DFT results

DFT (PBEsol) gives Sc2MgO4 (Fd-3m) a computed band gap of 3.88 eV.
PBE0 gives Ga5Sb3Se3 (Pmm2) a computed band gap of 1.39 eV.
HSE06 hybrid DFT predicts that PtMnO3 (R-3) has a computed band gap of 2.97 eV.
DFT-LDA gives Al3ScN4 (Amm2) (-1.6% [010] uniaxial strain) a computed band gap of 2.77 eV.
HSE12s predicts that Au3HgY2Mg2 (I4mm) has a computed band gap of 0.00 eV.
r2SCAN meta-GGA gives Rh3La2Ge (R-3m) (under biaxial strain of -4.5% in the (0001) plane, other dimensions fixed) a computed band gap of 0.00 eV.
HSE06@PBE gives B1 cesium fluoride (+0.8% [001] uniaxial strain) a computed band gap of 7.36 eV. When unstrained CsF (Fm-3m) is measured, the band gap is 9.9 eV.
HSE06 hybrid DFT predicts that Zn2AgSc (F-43m) has a computed band gap of 0.00 eV.
HSE06 hybrid DFT predicts that Hg4S3Te (Pmn2_1) has a computed band gap of 0.28 eV.
AM05 gives GaZnAsO (Pca2_1) a computed band gap of 0.28 eV.
HSE06 hybrid DFT gives Ag3CrS4 (P-43m) a computed band gap of 0.00 eV.
r2SCAN meta-GGA gives BeCdGe2Bi4 (I-4) a computed band gap of 0.00 eV.
r2SCAN meta-GGA predicts that K2MgTiTe4 (I-42m) has a computed band gap of 1.41 eV.
r2SCAN+SOC gives Sn7Si (R3m) (-0.75% biaxial strain in the (11-20) plane) a computed band gap of 0.00 eV.
rev-vdW-DF2 predicts that CuRuZrSc (P4mm) has a computed band gap of 0.00 eV.
optB88-vdW predicts that InLi2 (I4/mmm) has a computed band gap of 0.00 eV.